Within PBE, GaAs (P63/mmc) (at 12 GPa) is found to have a volume of 17.8 Å³ per atom. When GaAs (F-43m) at ambient pressure is measured, the volume is 22.59 Å³/atom (diffraction).

Within r2SCAN, hexagonal TlSr₂AsCl₂ (P6̄m2) is found to have a volume of 32.2 Å³ per atom.

monoclinic CdZnCl₂Br₂ (Cm) was studied in r2SCAN+D3(BJ), where its volume equals 25.0 Å³ per atom.

Within GFN1-xTB (tight binding), InB5N6 (P-62m) (at 6 GPa) is found to have a volume of 9.1 Å³ per atom.